First-principles data

Mn3FeNi6 [Cm] by r2SCAN => shear elastic modulus 76 GPa, elastic modulus 198 GPa
Y2InThN2 [P63/mmc] by PBEsol => calculated band gap Eg 0.00 eV
T2-MgAl2C2 [P-3m1] by r2SCAN => V/N 11.4 Å^3/atom [observed: volume = 11.49 Å³/atom (298 K, diffraction)]
Ag2Mg5Cd3I18 [P1] by r2SCAN+rVV10 => V/N 34.6 Å^3/atom